DFT results

formula, space group, case, theory, remark, result, experiment
wurtzite SiC, -, +1% biaxial strain in the (11-20) plane, GGA-PBEsol, without LO-TO splitting, highest zone-center phonon frequency 806 cm-1, "unstrained SiC (3-layer polytype, F-43m): highest zone-centre phonon 795 cm⁻¹ (Raman)"
trigonal CdGe2I6, No. 164, -, GLLB-SC, -, calculated band gap 2.85 eV, -
Cu2ZnPbO4, P-3m1, -, GGA-PBE, -, net magnetic moment 0.01 μB/atom, -
orthorhombic TiZrBa2O6, No. 38, -, HSE, -, calculated band gap 4.25 eV, "TiZrBa2O6 (alloy, Pm-3m): band gap 3.3 eV (diffuse reflectance)"
Nb2TaRe, P2/m, -, r²SCAN, -, density of states within about 0.2 eV of the Fermi level 0.670 states/eV per atom; mean Fermi velocity 5.848 10⁵ m/s, -
In2ScAlN4, Cm, on the lattice of In2GaAlN4, LAK, -, hole mass (harmonic mean over directions) 2.448 m_e, -
TaCu, P4/nmm, -, EAM (force field), doubtful: it relaxed to a cell whose proportions differ from the given one's by over 8%, volume 15.1 Å³/atom, -
monoclinic Mn2GeMoO7, No. 8, -3% biaxial strain in the (001) plane, PBE+U, -, largest spin moment on one atom 4.553 μB, -
monoclinic Pd4ZrCaP4, No. 12, -, GGA-PBEsol, -, density of states within about 0.2 eV of the Fermi level 0.343 states/eV per atom, -
hawleyite (CdS), -, at 4 GPa, HSE06@PBE, -, calculated band gap 2.17 eV, "CdS (zincblende, F-43m) at ambient pressure: band gap 2.53 eV (0 K, direct)"
spinel V2AlO4, No. 227, started as Imma, WC, not the ground state, calculated band gap 0.00 eV, -
rhombohedral Zn3HgMgTe5, No. 160, -, PBE+D3, -, formation energy -0.43 eV/atom, -
Ti2NbN3, Pmmm, -, rev-vdW-DF2, -, volume 9.9 Å³/atom, -
monoclinic Pb3C2Ge, No. 4, -, GGA-PBE, -, calculated band gap 0.00 eV, -
cubic Sr3BaF8, No. 221, -, GLLB-SC, -, mean electron effective mass 0.57 m_e, -
zinc blende CdTe, No. 216, +0.5% uniaxial strain along [111], WC, -, volume 34.5 Å³/atom, unstrained CdTe (F-43m): volume 34.01 Å³/atom (diffraction)